Crystal, Symmetry, Method, Volume [Å³ per atom], experiment
CoTiF6, C2/m, r2SCAN+U, 13.8, -
AgBi, P6_3/mmc, r2SCAN+rVV10, 25.1, -
YMn2GeN, Cmcm, r²SCAN, 15.0, -
KCrAs2O7, P-1, r2SCAN+U, 14.0, -
CaRuVO6, P-31c, r²SCAN, 12.2, -
Sr4NiAu, C2/c, r²SCAN, 35.2, -
CsNpV2O8, C2/m, r2SCAN+U, 20.3, -
Na3TiF7, Cm, r²SCAN, 12.7, -
CsK4ReO6, C2/m, r²SCAN, 17.7, -
Hf2Pd2Al, P4/mbm, r²SCAN, 18.1, -
SrErNpO6, P-31c, r²SCAN, 16.0, -
Rb3ScNp2Te6, C2/m, r2SCAN+rVV10, 37.1, -
RbNa2YI6, C2, r2SCAN+rVV10, 40.8, -
Zn3Fe9(PO4)8, P-1, r2SCAN+U, 11.6, -
LaPaSi2O8, I-4m2, r²SCAN, 13.1, -
V4Ni15Cu, P4/mmm, r²SCAN, 10.9, -
C16H20N2O2, P1, r2SCAN+rVV10, 8.3, -
HgNpSnI6, P312, r2SCAN+rVV10, 45.0, -
K2Pr4O2Cl9, P2_1/m, r2SCAN+rVV10, 25.4, volume 25.20 Å³/atom (diffraction)
SrLaAgSe3, Pnma, r2SCAN+rVV10, 27.8, -
Ba2MnNbS6, R-3m, r²SCAN, 23.2, -
Ir2InB2, I4/mmm, r²SCAN, 12.6, -
Sr2CuAu4Zn3, P-4m2, r²SCAN, 20.9, -
Sr4Au3In, Pmm2, r²SCAN, 30.9, -
GdTeBr, Pmmn, r2SCAN+rVV10, 35.5, -
Ca2AuGe3, Fddd, r²SCAN, 22.6, -
SrNi4Ge6, I-42m, r²SCAN, 16.1, -
TiTa3Se6, P6322, r²SCAN, 20.5, -
NpAl4, Imma, r²SCAN, 19.0, -
K3Pu(PO4)2, P2_1/m, r²SCAN, 14.3, -
Ti2MnPd9, P4/mmm, r²SCAN, 14.8, -
CsTl2IrBr8, P2/m, r2SCAN+rVV10, 31.2, -